First-principles data

According to DFT (r2SCAN), MgRh$_{4}$Sc (F$\bar{4}$3m) (remark: metallic, and in good metals electrons carry most of the heat) has a B/G ratio of 2.29, a longitudinal acoustic velocity of 5.83 km s⁻¹, a transverse sound velocity of 3.06 km s⁻¹, a mean sound velocity v$_{m}$ of 3.43 km s⁻¹, a Θ$_{D}$ of 405 K and a minimum lattice thermal conductivity of 1.0 W/m·K. At the DFT (r2SCAN) level, AlGe$_{2}$MgMn$_{2}$ (P4mm) (remark: metallic, and in good metals electrons carry most of the heat) shows a B/G ratio of 1.73, a longitudinal acoustic velocity of 5.01 km s⁻¹, a transverse sound velocity of 2.86 km s⁻¹, a mean sound velocity v$_{m}$ of 3.18 km s⁻¹, a Θ$_{D}$ of 371 K and a minimum lattice thermal conductivity of 0.92 W/m·K. According to DFT (r2SCAN), HfZrP2 (P-6m2) (remark: metallic, and in good metals electrons carry most of the heat) has a B/G ratio of 1.67, a longitudinal acoustic velocity of 5.94 km s⁻¹, a transverse sound velocity of 3.42 km s⁻¹, a mean sound velocity v$_{m}$ of 3.80 km s⁻¹, a Θ$_{D}$ of 429 K and a minimum lattice thermal conductivity of 1.0 W/m·K. At the r2SCAN+U level, Cl$_{9}$RbW$_{3}$ (P$\bar{3}$) shows a B/G ratio of 1.14, a longitudinal acoustic velocity of 1.99 km s⁻¹, a transverse sound velocity of 1.27 km s⁻¹, a mean sound velocity v$_{m}$ of 1.39 km s⁻¹, a Θ$_{D}$ of 140 K and a minimum lattice thermal conductivity of 0.29 W/m·K. At the r2SCAN+rVV10 level, 1T-MoS$_{2}$ (P$\bar{3}$m1) (remark: metallic, and in good metals electrons carry most of the heat) shows a B/G ratio of 1.36, a longitudinal acoustic velocity of 4.55 km s⁻¹, a transverse sound velocity of 2.77 km s⁻¹, a mean sound velocity v$_{m}$ of 3.06 km s⁻¹, a Θ$_{D}$ of 349 K and a minimum lattice thermal conductivity of 0.82 W/m·K. In experiments on MoS2 (P63/mmc), the Debye temperature is 290 K (calorimetric, Debye fit near T = 0.3 theta). In experiments on MoS2 (molybdenite, P63/mmc), the longitudinal speed of sound is 3.9 km/s and the transverse speed of sound is 1.85 km/s. According to DFT (r2SCAN), Rh2O3(II)-type Ga$_{2}$O$_{3}$ has a B/G ratio of 2.18, a longitudinal acoustic velocity of 7.56 km s⁻¹, a transverse sound velocity of 4.04 km s⁻¹, a mean sound velocity v$_{m}$ of 4.51 km s⁻¹, a Θ$_{D}$ of 637 K and a minimum lattice thermal conductivity of 2.0 W/m·K. Experimentally, Ga2O3 (C2/m) has a Debye temperature of 562 K (single crystal, from elastic constants measured by resonant ultrasound spectroscopy). According to DFT (r2SCAN), CrIr$_{2}$Ti$_{3}$ (Cmmm) (remark: metallic, and in good metals electrons carry most of the heat) has a B/G ratio of 2.02, a longitudinal acoustic velocity of 5.81 km s⁻¹, a transverse sound velocity of 3.17 km s⁻¹, a mean sound velocity v$_{m}$ of 3.53 km s⁻¹, a Θ$_{D}$ of 433 K and a minimum lattice thermal conductivity of 1.1 W/m·K. At the DFT (r2SCAN) level, Ga$_{5}$IrRu$_{4}$ (P4/mmm) (remark: metallic, and in good metals electrons carry most of the heat) shows a B/G ratio of 2.20, a longitudinal acoustic velocity of 5.64 km s⁻¹, a transverse sound velocity of 3.00 km s⁻¹, a mean sound velocity v$_{m}$ of 3.35 km s⁻¹, a Θ$_{D}$ of 419 K and a minimum lattice thermal conductivity of 1.1 W/m·K. According to r2SCAN+U, manganotapiolite (MnO$_{6}$Ta$_{2}$) has a B/G ratio of 2.21, a longitudinal acoustic velocity of 6.27 km s⁻¹, a transverse sound velocity of 3.33 km s⁻¹, a mean sound velocity v$_{m}$ of 3.72 km s⁻¹, a Θ$_{D}$ of 486 K and a minimum lattice thermal conductivity of 1.4 W/m·K. At the DFT (r2SCAN) level, Al$_{2}$IrNi$_{2}$PdTi$_{2}$ (P$\bar{4}$m2) (remark: metallic, and in good metals electrons carry most of the heat) shows a B/G ratio of 3.65, a longitudinal acoustic velocity of 5.50 km s⁻¹, a transverse sound velocity of 2.46 km s⁻¹, a mean sound velocity v$_{m}$ of 2.78 km s⁻¹, a Θ$_{D}$ of 346 K and a minimum lattice thermal conductivity of 1.0 W/m·K. According to DFT (r2SCAN), In$_{3}$Ir$_{2}$Sr$_{2}$ (C2/m) (remark: metallic, and in good metals electrons carry most of the heat) has a B/G ratio of 2.13, a longitudinal acoustic velocity of 3.61 km s⁻¹, a transverse sound velocity of 1.94 km s⁻¹, a mean sound velocity v$_{m}$ of 2.17 km s⁻¹, a Θ$_{D}$ of 223 K and a minimum lattice thermal conductivity of 0.50 W/m·K. According to r2SCAN+rVV10, C7H15NO3 (P21) has a B/G ratio of 2.65, a longitudinal acoustic velocity of 4.21 km s⁻¹, a transverse sound velocity of 2.11 km s⁻¹, a mean sound velocity v$_{m}$ of 2.37 km s⁻¹, a Θ$_{D}$ of 359 K and a minimum lattice thermal conductivity of 1.2 W/m·K. According to DFT (r2SCAN), Y3Ru (Cmcm) (remark: metallic, and in good metals electrons carry most of the heat) has a B/G ratio of 2.22, a longitudinal acoustic velocity of 3.90 km s⁻¹, a transverse sound velocity of 2.07 km s⁻¹, a mean sound velocity v$_{m}$ of 2.31 km s⁻¹, a Θ$_{D}$ of 230 K and a minimum lattice thermal conductivity of 0.50 W/m·K. According to DFT (r2SCAN), InMg$_{2}$Sc (Cmcm) (remark: metallic, and in good metals electrons carry most of the heat) has a B/G ratio of 1.78, a longitudinal acoustic velocity of 4.97 km s⁻¹, a transverse sound velocity of 2.82 km s⁻¹, a mean sound velocity v$_{m}$ of 3.13 km s⁻¹, a Θ$_{D}$ of 334 K and a minimum lattice thermal conductivity of 0.76 W/m·K. According to DFT (r2SCAN), Al$_{4}$CaLaPd$_{2}$ (Amm2) (remark: metallic, and in good metals electrons carry most of the heat) has a B/G ratio of 2.05, a longitudinal acoustic velocity of 4.81 km s⁻¹, a transverse sound velocity of 2.61 km s⁻¹, a mean sound velocity v$_{m}$ of 2.92 km s⁻¹, a Θ$_{D}$ of 315 K and a minimum lattice thermal conductivity of 0.74 W/m·K. At the DFT (r2SCAN) level, C-type O$_{9}$P$_{3}$Rh (Cc) shows a B/G ratio of 1.41, a longitudinal acoustic velocity of 6.01 km s⁻¹, a transverse sound velocity of 3.63 km s⁻¹, a mean sound velocity v$_{m}$ of 4.01 km s⁻¹, a Θ$_{D}$ of 522 K and a minimum lattice thermal conductivity of 1.4 W/m·K. At the r2SCAN+rVV10 level, C7H8BrCuNO (P-1) shows a B/G ratio of 2.30, a longitudinal acoustic velocity of 3.15 km s⁻¹, a transverse sound velocity of 1.65 km s⁻¹, a mean sound velocity v$_{m}$ of 1.85 km s⁻¹, a Θ$_{D}$ of 254 K and a minimum lattice thermal conductivity of 0.76 W/m·K. At the DFT (r2SCAN) level, Ir$_{2}$MnMo (P4/mmm) (remark: metallic, and in good metals electrons carry most of the heat) shows a B/G ratio of 1.59, a longitudinal acoustic velocity of 5.51 km s⁻¹, a transverse sound velocity of 3.22 km s⁻¹, a mean sound velocity v$_{m}$ of 3.57 km s⁻¹, a Θ$_{D}$ of 440 K and a minimum lattice thermal conductivity of 1.1 W/m·K. At the r2SCAN+rVV10 level, AsBi$_{5}$Ca$_{8}$ (I$\bar{4}$) (remark: metallic, and in good metals electrons carry most of the heat) shows a B/G ratio of 2.22, a longitudinal acoustic velocity of 3.38 km s⁻¹, a transverse sound velocity of 1.79 km s⁻¹, a mean sound velocity v$_{m}$ of 2.00 km s⁻¹, a Θ$_{D}$ of 191 K and a minimum lattice thermal conductivity of 0.40 W/m·K. According to r2SCAN+U, BaCaFeF7 (P2/c) has a B/G ratio of 2.45, a longitudinal acoustic velocity of 4.79 km s⁻¹, a transverse sound velocity of 2.46 km s⁻¹, a mean sound velocity v$_{m}$ of 2.76 km s⁻¹, a Θ$_{D}$ of 339 K and a minimum lattice thermal conductivity of 0.92 W/m·K. According to DFT (r2SCAN), CuPt$_{5}$ (Cmmm) (remark: metallic, and in good metals electrons carry most of the heat) has a B/G ratio of 3.21, a longitudinal acoustic velocity of 4.29 km s⁻¹, a transverse sound velocity of 2.01 km s⁻¹, a mean sound velocity v$_{m}$ of 2.27 km s⁻¹, a Θ$_{D}$ of 275 K and a minimum lattice thermal conductivity of 0.77 W/m·K. At the DFT (r2SCAN) level, CuFO$_{3}$V (P$\bar{1}$) shows a B/G ratio of 2.10, a longitudinal acoustic velocity of 6.38 km s⁻¹, a transverse sound velocity of 3.44 km s⁻¹, a mean sound velocity v$_{m}$ of 3.84 km s⁻¹, a Θ$_{D}$ of 516 K and a minimum lattice thermal conductivity of 1.5 W/m·K. According to DFT (r2SCAN), Ge$_{6}$Ir$_{7}$Tb$_{4}$ (Im$\bar{3}$m) (remark: metallic, and in good metals electrons carry most of the heat) has a B/G ratio of 1.65, a longitudinal acoustic velocity of 4.76 km s⁻¹, a transverse sound velocity of 2.76 km s⁻¹, a mean sound velocity v$_{m}$ of 3.06 km s⁻¹, a Θ$_{D}$ of 353 K and a minimum lattice thermal conductivity of 0.86 W/m·K. According to DFT (r2SCAN), Rh$_{5}$Sn$_{3}$ (Cmmm) (remark: metallic, and in good metals electrons carry most of the heat) has a B/G ratio of 2.37, a longitudinal acoustic velocity of 5.15 km s⁻¹, a transverse sound velocity of 2.68 km s⁻¹, a mean sound velocity v$_{m}$ of 3.00 km s⁻¹, a Θ$_{D}$ of 354 K and a minimum lattice thermal conductivity of 0.92 W/m·K.